Simulation summary

## FeGaPb [F-43m]
r²SCAN results
remark: not the ground state
atomic volume: 20.5 Å³ per atom

## Ge3O8Pb [R-3, No. 148]
PBEsol results
atomic volume: 9.7 Å³ per atom

## InScSe3Zn [Cmcm, No. 63]
OFR2 results
atomic volume: 23.8 Å³ per atom

## Hg4SSe3 [P-4m2, No. 115]
r²SCAN results
atomic volume: 28.6 Å³ per atom

## InSb3STe2Se3 [Cm]
r2SCAN+D3(BJ)-ATM results
atomic volume: 28.6 Å³ per atom

## AgGa5S8 [F-43m, No. 216]
PBEsol results
atomic volume: 19.0 Å³ per atom

## TaZrN2 [P-62m]
PET-OMAD-S (machine-learned potential) results
atomic volume: 11.3 Å³ per atom

## Br3CsK2 [Immm, No. 71]
rev-vdW-DF2 results
atomic volume: 40.3 Å³ per atom

## Ag2CsRbS2 [P4mm, No. 99]
PBEsol+D4 results
atomic volume: 24.8 Å³ per atom

## Cd4MgSe5TeZn [Cm, No. 8]
LDA results
atomic volume: 27.3 Å³ per atom

## Rb2YSbTe4 [P2/m]
r²SCAN results
atomic volume: 37.8 Å³ per atom

## Cd5Hg3S8 [P3m1]
PET-OMat-S (machine-learned potential) results
atomic volume: 26.5 Å³ per atom

## Br3ClCsInRb2 [Pm, No. 6]
r²SCAN results
atomic volume: 41.0 Å³ per atom

## AlCoCuTi [Pmmm, No. 47]
PBEsol results
atomic volume: 12.7 Å³ per atom

## orthorhombic perovskite LaO3Sc
PET-MAD-S 1.6 (machine-learned potential) results
atomic volume: 13.3 Å³ per atom
expt.: volume 13.31 Å³/atom (diffraction)

## La2RhSe [P4/mmm, No. 123]
MACE-MPA-0 (machine-learned potential) results
atomic volume: 27.5 Å³ per atom

## BaBrLuO6 [P312, No. 149], at 3 GPa
SevenNet-l3i5 (machine-learned potential) results
atomic volume: 15.8 Å³ per atom

## BeCa3N2O [P4/mmm, No. 123]
MS1 results
atomic volume: 14.6 Å³ per atom

## GeSi3 [P3m1], -2.4% biaxial strain in the (0001) plane
PET-OMAD-S (machine-learned potential) results
atomic volume: 19.8 Å³ per atom

## Ga2SSe2 [Cm, No. 8]
r2SCAN+D3(BJ)-ATM results
atomic volume: 22.3 Å³ per atom

## Al2Mg6N [Fm-3m, No. 225]
r²SCAN results
atomic volume: 18.1 Å³ per atom

## Ge2Si [Imm2, No. 44]
r²SCAN results
atomic volume: 21.8 Å³ per atom

## CoGaGe [P4/nmm, No. 129]
PET-OMat-S (machine-learned potential) results
atomic volume: 14.6 Å³ per atom

## MgCdO2 [Pmmn]
PBEsol results
atomic volume: 11.3 Å³ per atom

## B2 PdCu [Pm-3m]
PBEsol results
atomic volume: 13.0 Å³ per atom
expt.: volume 13.34 Å³/atom (diffraction)

## AgCu5 [P2/m, No. 10]
N12 results
atomic volume: 12.6 Å³ per atom

## Al2FeRh3 [P4/mmm, No. 123], +3% [100] uniaxial strain
PBEsol results
atomic volume: 13.2 Å³ per atom

## BaNiO4Sr2 [C2/c, No. 15]
r²SCAN results
atomic volume: 16.5 Å³ per atom

## AlBP2 [P3m1, No. 156], +1% [11-20] uniaxial strain
r²SCAN results
atomic volume: 16.1 Å³ per atom

## In [Cmcm]
LDA results
atomic volume: 25.2 Å³ per atom
expt.: In (I4/mmm): volume 26.02 Å³/atom (diffraction)

## Al8P7As [F-43m]
r2SCAN+D4 results
atomic volume: 20.6 Å³ per atom

## cubic perovskite BaCrO3 [Pm-3m, No. 221]
r2SCAN-L results
remark: not the ground state
atomic volume: 12.1 Å³ per atom